Computed values

At the GGA-PBEsol level, ordered BaZr0.5Ti0.5O3 (Pmm2, orthorhombic) (-1.6% uniaxial strain along [100]) shows a volume per atom of 13.7 A^3/atom. According to PBE+D3(BJ), Ag2ZnSiSe4 (P-3m1, trigonal) has a density of states N(E) averaged over approximately EF ± 0.2 eV of 0.420 states/eV per atom. At the PET-MAD-S 1.6 (machine-learned potential) level, cubic lead titanate shows a VRH shear modulus G of 96.76 GPa, an isotropic Young's modulus in the Voigt–Reuss–Hill (VRH) scheme of 245.3 GPa, an elastic modulus C11 of 294.5 GPa, an elastic modulus C12 of 116.7 GPa, an elastic modulus C44 of 102.4 GPa and a Hill-averaged Poisson ratio of 0.268. When it is measured, the C11 is 234 GPa (cubic paraelectric, 783 K) and the C44 is 62 GPa (cubic paraelectric, 783 K). When PbTiO3 (P4mm) is measured, the Young's modulus is 81 GPa (298 K). When PbTiO3 (phase not stated) is measured, the Poisson's ratio is 0.2 (approximate, ceramic with PbTiO3 main phase). According to GGA-PBEsol, CoGa3 (P42/mnm, tetragonal) (-1.5% uniaxial strain along [001]) has a volume per atom of 15.0 A^3/atom. In experiments on unstrained CoGa3 (P42/mnm), the volume is 15.60 Å³/atom (diffraction). At the GGA-PBEsol level, PbSn3O8 (Cmmm, orthorhombic) shows an a-axis lattice constant of 6.816 angstrom, a unit cell dimension b of 6.836 angstrom, a unit-cell edge length c of 6.531 angstrom, a mass density of 7.545 g/cc and a mean nearest-neighbor separation of 2.078 angstrom. At the PBE+D3(BJ) level, HfPtS4 (P2/m, monoclinic) (+2% uniaxial strain along [100]) shows an a-axis lattice constant of 5.745 angstrom, a unit cell dimension b of 3.583 angstrom, a unit-cell edge length c of 5.848 angstrom, a mass density of 6.926 g/cc, a mean nearest-neighbor separation of 2.442 angstrom and a min. Pt–1NN distance of 2.416 angstrom. According to PBE0@PBE, MgHgSe2 (R3m) (on the lattice of MgHgS2) has a calculated smallest valence-to-conduction band gap at the same k-point of 2.091 eV. According to PBE+D3(BJ), InGaNAs (P3m1) (+2% uniaxial strain along [0001]) has a volume per atom of 19.5 A^3/atom. According to PET-OMAD-S (machine-learned potential), ordered In0.8Al0.2As (Cm, monoclinic) has a lowest zone-center optical phonon frequency (negative if imaginary) of 45.74 1/cm. At the PBE0@PBE level, LiNbS3 (R3c, rhombohedral) (-3% biaxial strain in the (0001) plane) shows a calculated smallest valence-to-conduction band gap at the same k-point of 2.511 eV. According to GGA-PBE, cubic aluminum antimonide has a volume per atom of 30.3 A^3/atom. In the lab, it shows a volume of 28.86 Å³/atom (diffraction). According to MS2, cubic hafnium oxide (Fm-3m, cubic) (at 9 GPa) has a reciprocal of the direction-averaged inverse hole effective mass of 0.697 m₀. At the PET-OMat-S (machine-learned potential) level, HfIrSi2 (Pmma) shows a volume per atom of 16.0 A^3/atom. According to GGA-PBE, RuIr (P-6m2, hexagonal) (-1% biaxial strain in the (0001) plane) has a volume per atom of 13.9 A^3/atom. At the GGA-PBE level, MnHg2Ge2 (Fmmm) (remark: not the ground state) shows a net spin moment of 0.16 μ_B/atom. According to GGA-PBE, an isolated sheet of AuHO2 (+1.5% uniaxial strain along a shortest lattice vector) (remark: doubtful) has an IP of 6.36 eV.